Benchmark for CsTmZnSe3 (Cmcm)

### Density
| source | value | notes |
|---|---|---|
| lab | 5.711 g/cm³ | orthorhombic, 153 K, calculated from X-ray cell |
| r2SCAN | 5.6 g/cm³ | calculated |
| r2SCAN+rVV10 | 5.76 g/cm³ | calculated |

### Volume
| source | value | notes |
|---|---|---|
| lab | 29.27 Å³/atom | 153 K, diffraction |
| r2SCAN | 29.86 Å³/atom | calculated |
| r2SCAN+rVV10 | 28.91 Å³/atom | calculated |